Calculated properties

## Ba<sub>2</sub>LaO<sub>3</sub> (Immm, orthorhombic)
linear response in r2SCAN results
λ: 0.44

## NiZnAl4 (I41/amd)
linear response in r2SCAN results
λ: 0.32

## Ti2InC (P63/mmc)
linear response in PBEsol results
λ: 0.125

## Li<sub>3</sub>Sc<sub>5</sub>O<sub>8</sub> (R-3m, rhombohedral)
linear response in r2SCAN results
λ: 0.54

## Sc3ZrN4 (Pm-3m), spin-orbit: if heavy
linear response in r2SCAN results
λ: 0.27

## Y<sub>5</sub>AsS<sub>4</sub> (I4/m, tetragonal)
linear response in r2SCAN results
λ: 0.52

## LaRh<sub>3</sub>B<sub>2</sub> (P6/mmm, hexagonal)
linear response in PBEsol results
λ: 0.72
experiment: electron–phonon coupling constant 0.43 (hexagonal kagome-layered structure, by McMillan's formula, heat capacity with McMillan formula)

## ordered Zr<sub>0.125</sub>Ti<sub>0.875</sub>N (Fm-3m, cubic)
linear response in r2SCAN results
λ: 0.81

## Sc2Ni3Be (P63/mmc)
linear response in r2SCAN results
λ: 0.34

## Nb<sub>2</sub>S (P4/nmm, tetragonal), spin-orbit: if heavy
linear response in r2SCAN results
λ: 0.91

## titanium diarsenide (Pnnm, orthorhombic)
linear response in r2SCAN results
λ: 0.19

## CaHfPt<sub>2</sub> (Fm-3m, cubic)
linear response in r2SCAN results
λ: 0.65